Calculated properties

Compound, Space group, System, observed, Functional, Remark, Result
InAl4Sb5, R3m, -, -, DFT-r2SCAN, -, volume 30.6 Å³/atom
rhombohedral FeInO3, R32, -, -, DFT-r2SCAN, not the ground state, net magnetic moment 1.00 μB/atom
C15 ZrFe2, Fd-3m, -, volume 14.83 Å³/atom (diffraction), DFT-PBEsol, -, volume 13.8 Å³/atom
monoclinic ordered Sn0.25Ge0.75Te, Cm, -, -, DFT-r2SCAN, doubtful, mean electron effective mass 0.20 m_e
rhombohedral InGaS3, R-3, -1.5% [0001] uniaxial strain, unstrained InGaS3 (P61): band gap 2.73 eV (imaging spectroscopic ellipsometry), r²SCAN+D3(BJ), -, computed smallest direct gap 1.419 eV
orthorhombic CdPbAs2, Aem2, -, -, DFT-r2SCAN, -, computed band gap 0.00 eV
rhombohedral Y2ScAlO6, R-3, -, -, MACE-MPA-0 (machine-learned potential), -, formation energy -3.51 eV/atom
MoW3S8, Imm2, -3% biaxial strain in the (010) plane, -, GFN1-xTB (tight binding), -, "hole mass (harmonic mean over directions) 0.981 m_e; energy relative to the unstrained cell 23.05 meV/atom; mean in-plane stress, positive in tension -7.577 GPa"
wurtzite MgO, P63mc, -, "MgO (Fm-3m): volume 9.31 Å³/atom (296 K, diffraction)", r²SCAN+D3(BJ), -, volume 11.7 Å³/atom
tetragonal ordered Hf0.5Zr0.5S2, I-4m2, under 5 GPa, -, MACE-MPA-0 (machine-learned potential), -, volume 21.4 Å³/atom
tetragonal HfWC2, P4/mmm, in the HfTaC2 lattice, -, DFT-PBEsol, -, elastic Debye temperature 539.6 K
orthorhombic Sc3Al2GaN6, Pmm2, in the Sc3Al2InN6 lattice, -, DFT-r2SCAN, -, computed band gap 1.36 eV
rhombohedral Zr2CoAuSn2, R3m, -, -, PW91, -, hole mass (harmonic mean over directions) 0.512 m_e
trigonal Ga3P2Sb, P3m1, in the In3P2Sb lattice, -, MACE-MPA-0 (machine-learned potential), -, elastic constant C44 21.93 GPa; Poisson's ratio (Hill average) -0.012; longitudinal speed of sound in a polycrystal 3.461 km/s; transverse speed of sound in a polycrystal 2.461 km/s; elastic Debye temperature 256.6 K
monoclinic InAlAsBi, Pm, -, -, DFT-r2SCAN, -, lowest optical phonon at the zone centre (negative if imaginary) 32.63 cm⁻¹
hexagonal Fe3Sn, P63/mmc, ferromagnetic, -, BLYP, -, formation energy 0.14 eV/atom
HfSn3S8, -, sheet, -, DFT-r2SCAN, -, electron affinity 5.78 eV
orthorhombic BaGeO3, Amm2, -, -, DFT-PBEsol, doubtful, static dielectric constant 14.6
CoPt2Ni, Cm, -1.5% uniaxial strain along [100], -, PET-OMat-S (machine-learned potential), -, volume 13.3 Å³/atom
rhombohedral ordered NaCl0.5Br0.5, R-3m, -1% equibiaxial strain in (10-10), -, PBE0@PBE, -, computed smallest direct gap 6.117 eV
rhombohedral ordered Sc0.5In0.5N, R-3m, -, -, DFT-PBEsol, -, elastic constant C13 102.3 GPa; elastic constant C33 358.9 GPa; elastic constant C44 85.90 GPa
tetragonal H2S, P42nm, -, -, GLLB-SC, doubtful, hole mass (harmonic mean over directions) 1.908 m_e
orthorhombic ordered GaP0.25As0.75, Pmm2, -, "GaP0.25As0.75 (alloy, F-43m): electron mass 0.15 m_e (5.7e+18 carriers per cm³, 300 K, n-type, reflectivity and Faraday rotation)", DFT-PBEsol, -, mean electron effective mass 0.05 m_e
In4GaAlP6, Cm, -, -, DFT-r2SCAN, -, mean electron effective mass 0.13 m_e